First-principles data

K$_2$SnGeCl$_6$ in Pm, No. 6 by MS2 (remark: doubtful) → hole mass (harmonic mean over directions) 1.016 m_e
HfSnGeSi3N8 in Pm by PBEsol (remark: doubtful) → hole mass (harmonic mean over directions) 1.577 m_e
In$_7$P$_4$As$_2$Sb in Cm, No. 8 by r2SCAN (remark: doubtful) → hole mass (harmonic mean over directions) 0.093 m_e
lead(II) sulfide, two-dimensional structure by PBE → hole mass (harmonic mean over directions) 0.168 m_e
SrPbTi$_2$O$_6$ in P4/mmm, No. 123, +2% (001) biaxial strain, out-of-plane dimension fixed by PBE (remark: doubtful) → hole mass (harmonic mean over directions) 1.732 m_e
Al$_6$PAs$_2$Sb$_3$ in P3m1, No. 156, +2.25% (0001) biaxial strain, out-of-plane dimension fixed by LDA → hole mass (harmonic mean over directions) 0.240 m_e, energy relative to the unstrained cell 12.05 meV/atom, mean in-plane stress, positive in tension 3.244 GPa
Sr$_3$Zr$_2$HfO$_9$ in P-3m1, No. 164, constrained to the Ba$_3$Zr$_2$HfO$_9$ lattice by PBE (remark: doubtful) → hole mass (harmonic mean over directions) 1.320 m_e
SnGeSTe in R3m, No. 160, +1.12% [1-100]/[0001] shear strain by rev-vdW-DF2 → hole mass (harmonic mean over directions) 0.127 m_e, energy relative to the unstrained cell 0.344 meV/atom, shear stress 0.370 GPa
HgZn$_4$S$_5$ in I-4m2, No. 119 by PBEsol → hole mass (harmonic mean over directions) 0.294 m_e
CSi$_2$O$_6$ in C222, No. 21 by rSCAN (remark: doubtful) → hole mass (harmonic mean over directions) 2.413 m_e
SnSiO4 in P21 by PBEsol (remark: doubtful) → hole mass (harmonic mean over directions) 5.162 m_e
MgSn$_5$O$_6$ in Cm, No. 8 by LDA → hole mass (harmonic mean over directions) 0.846 m_e
indium monoselenide, two-dimensional structure, +4% uniaxial strain along the shortest lattice vector by PBE → hole mass (harmonic mean over directions) 0.732 m_e, energy relative to the unstrained cell 6.818 meV/atom, uniaxial stress, positive in tension 0.961 N/m
MgY$_2$S$_4$ in P-6m2, No. 187 by LDA → hole mass (harmonic mean over directions) 1.638 m_e
GaBP2 in P-4m2 by r2SCAN → hole mass (harmonic mean over directions) 0.244 m_e
rhombohedral chromium tribromide, -1.5% (0001) biaxial strain, out-of-plane dimension fixed by vdW-DF-C09 → hole mass (harmonic mean over directions) 2.723 m_e, largest spin moment on one atom 3.050 μB; vs lab value: unstrained CrBr3 (rhombohedral layered, R-3): ordered moment = 2.74 μB (for Cr, 6 K, neutron powder diffraction)